{"formula": "BaGa2Sb2O7", "sg": "R32", "xc": "HSE06", "theoretical minimum vertical gap between the valence and conduction bands [eV]": 4.62}
{"formula": "BaAgO2", "sg": "P4/mmm", "case": "(100)-oriented surface", "xc": "r2SCAN", "surface energy [J m⁻²]": 0.8}
{"formula": "LiLa2OsO6", "sg": "P21/c", "xc": "r2SCAN", "atomic volume [Å^3/atom]": 12}
{"formula": "Cu5As2", "sg": "Ibam", "xc": "r2SCAN+rVV10", "E_form [eV per atom]": 0.0}
{"formula": "PtSnS", "sg": "Pca2_1", "case": "temperature: 300", "xc": "Boltzmann equation in PET-MAD, on a structure that the potential relaxed and DFT didn't", "wave-like tunneling fraction of κ_L at 300 K from the Boltzmann transport equation with a machine learning potential [%]": 0.29, "four-phonon scattering fraction for heat-carrying phonons at 300 K (BTE, MLIP) [%]": 4.9, "phonon mean free path at 50% cumulative lattice thermal conductivity at 300 K (BTE, machine-learning potential) [nm]": 122.1, "κ_L along a at 300 K (MLIP, BTE) [W/(m·K)]": 16.60, "MLIP-BTE κ_l ∥ b at 300 K [W/(m·K)]": 13.67, "c-axis lattice thermal conductivity at 300 K from the Boltzmann transport equation with a machine-learned potential [W/(m·K)]": 17.33}
{"formula": "Lu6Zn23", "sg": "Fm-3m", "xc": "r2SCAN", "ratio of the second-largest to the largest principal plasma energy": 1, "α_sol (flat surface) [%]": 36, "luminous transmittance in daylight (200 nm film) [%]": 0.00, "−Re(ε)/Im(ε) at a wavelength of 555 nm": 0.24, "reflectance (555 nm) [%]": 62, "ΔR between polarizations at 555 nm [points]": 0}
{"formula": "SnMo2O8", "sg": "P2/c", "xc": "Boltzmann equation in the hybrid HSE06", "proportion of κ_lat carried by interband phonon tunnelling at 300 K in HSE06 [%]": 6.12, "HSE06 Boltzmann-transport lattice thermal conductivity anisotropy (highest/lowest direction) at 300 K": 1.39, "lattice thermal conductivity along the least conductive direction at 300 K (BTE, HSE06) [W/(m·K)]": 5.16, "mean relative phonon linewidth at 300 K (HSE06) [%]": 1.7, "HSE06-BTE ⟨κ_l⟩ at 300 K [W/(m·K)]": 6.08}
{"formula": "Lu3SeS2", "sg": "P-3m1", "xc": "r2SCAN", "incompressibility [GPa]": 103}
{"formula": "ScTe5", "sg": "P-1", "xc": "r2SCAN", "E_form [eV per atom]": -0.5}
{"formula": "Sc3AlN2", "sg": "Cmcm", "xc": "r2SCAN", "mass per unit volume [g/cc]": 3.71, "energy above the convex hull of competing phases [meV atom⁻¹]": 53, "cohesion energy [eV per atom]": 5.79, "density of states at the Fermi energy [per eV per atom]": 0.31}
{"formula": "Cu2MgSiTeSe3", "sg": "Cm", "xc": "r2SCAN", "incompressibility [GPa]": 62}
{"formula": "Y6RhS5", "sg": "C2/m", "xc": "r2SCAN", "atomic volume [Å^3/atom]": 22}
{"formula": "half-Heusler CoMnTe", "case": "(110)-oriented surface", "xc": "r2SCAN", "WF [eV]": 4.0}
{"formula": "K2Sb3Te6", "sg": "C2/m", "xc": "r2SCAN+rVV10, from the Fermi surface", "mean plasma energy ħω_p [eV]": 2.00}
{"formula": "NaBeAs", "sg": "P6_3/mmc", "xc": "r2SCAN+rVV10", "r2SCAN phonon thermal conductivity in the a direction at 300 K from Boltzmann transport theory [W/(m·K)]": 14.90, "κ_ph(300 K) parallel to b from the Peierls–Boltzmann equation at the r²SCAN level [W/(m·K)]": 14.90, "c-axis κ_lat at 300 K from first-principles Boltzmann transport (r²SCAN) [W/(m·K)]": 3.17, "mean free path above which phonons carry half of the heat at 300 K (Boltzmann transport, r²SCAN) [nm]": 32.9, "isotopically pure average lattice thermal conductivity at 300 K (r2SCAN, BTE) [W/(m·K)]": 10.99, "four-phonon (4ph) share of scattering among the phonons responsible for heat transport at 300 K from the Peierls–Boltzmann equation in r2SCAN [%]": 30.0}
{"formula": "double perovskite Ba2NiMoO6", "case": "transition: Néel", "xc": "r2SCAN+U fit to orders, Monte Carlo", "Néel temperature T_N from a fit to the energies of magnetic orderings [K]": 37, "lab value": "Néel temperature = 64.3 K (for Ni, of the Ni moments, by neutron diffraction, on a powder)"}